Simulation summary

- FeGeSi<sub>30</sub> [P1]: hybrid DFT (HSE06) computed band gap 1.22 eV
- Ba4LuYGa2O10 [P-1]: hybrid DFT (HSE06) computed band gap 5.01 eV
- silver thiophosphate [Pmn2<sub>1</sub>]: DFT (r2SCAN) computed band gap 1.52 eV; vs measured: band gap = 2.43 eV (powder, diffuse reflectance)
- 3R-MoS2 [R3m]: hybrid DFT (HSE06) computed band gap 1.42 eV
- Nb<sub>2</sub>MoO<sub>8</sub> [Cmm2]: hybrid DFT (HSE06) computed band gap 2.94 eV
- Be<sub>2</sub>Al<sub>3</sub>SiC<sub>2</sub>N<sub>3</sub> [R3m]: r2SCAN+rVV10 computed band gap 2.71 eV
- cesium aluminate [Fd-3m]: G0W0 with spin-orbit coupling computed band gap 7.44 eV
- AlSbSe3 [Cmc21]: DD-r2SCANH with spin-orbit coupling computed band gap 1.93 eV
- YCuTe<sub>2</sub> [P3m1]: hybrid DFT (HSE06) computed band gap 1.28 eV; vs measured: YCuTe2 (low-temperature trigonal, P-3m1): band gap = 0.6 eV (ceramic)
- SrMo<sub>2</sub>O<sub>4</sub> [P-1]: hybrid DFT (HSE06) computed band gap 1.67 eV
- MgAlNOF<sub>6</sub> [Imma]: HSE06+D3 computed band gap 2.86 eV
- Zn<sub>11</sub>SiSb<sub>10</sub> [P1]: hybrid DFT (HSE06) computed band gap 0.56 eV
- Ga<sub>4</sub>V<sub>2</sub>O<sub>11</sub> [P2<sub>1</sub>3]: DFT (r2SCAN) computed band gap 3.17 eV
- pyrochlore yttrium hafnate [Fd-3m]: hybrid DFT (HSE06) computed band gap 4.80 eV
- Be<sub>2</sub>GeSiN<sub>4</sub> [I-4]: an optimally tuned hybrid with spin-orbit coupling computed band gap 5.37 eV
- Ba<sub>3</sub>Mg<sub>6</sub>Bi<sub>5</sub>Sb [P-3m1]: hybrid DFT (HSE06) computed band gap 1.16 eV
- NaBaGa<sub>3</sub>N<sub>4</sub> [P2/m]: DFT (r2SCAN) computed band gap 1.02 eV
- Mg3NiO4 [Pm-3m]: r2SCAN+U+rVV10 computed band gap 3.91 eV
- B<sub>3</sub>AsSe<sub>2</sub> [P3m1]: r2SCAN+rVV10 computed band gap 1.09 eV
- AlGeO3 [P-3]: hybrid DFT (HSE06) computed band gap 4.56 eV
- CuHgInTe<sub>3</sub> [P2<sub>1</sub>]: hybrid DFT (HSE06) computed band gap 0.68 eV
- ScIn<sub>2</sub>S<sub>4</sub> [Cmmm]: r2SCAN+rVV10 computed band gap 0.00 eV
- BaZn2N2 [I41/amd]: DFT (r2SCAN) computed band gap 1.18 eV
- PdSi<sub>64</sub> [P-43m]: an optimally tuned hybrid with spin-orbit coupling computed band gap 1.11 eV
- Y<sub>3</sub>BiTe<sub>2</sub> [Immm]: r2SCAN+rVV10 computed band gap 0.00 eV
- HgZn<sub>2</sub>Se<sub>3</sub> [P4<sub>2</sub>/mnm]: hybrid DFT (HSE06) computed band gap 1.57 eV
- Ba<sub>3</sub>Ir<sub>2</sub>O<sub>9</sub> [R-3c]: hybrid DFT (HSE06) computed band gap 2.35 eV
- CdBe<sub>4</sub>Te<sub>5</sub> [I-4m2]: hybrid DFT (HSE06) computed band gap 2.50 eV
- InSb<sub>3</sub>O<sub>6</sub> [C2]: r2SCAN+rVV10 computed band gap 2.72 eV
- ScHfN2 [P63/mmc]: DFT (r2SCAN) computed band gap 0.00 eV
- Cu<sub>3</sub>SnO<sub>4</sub> [C2/m]: r2SCAN+U computed band gap 1.23 eV
- SrBi<sub>4</sub>Nb<sub>2</sub>O<sub>11</sub>Te [Pmc2<sub>1</sub>]: hybrid DFT (HSE06) computed band gap 0.95 eV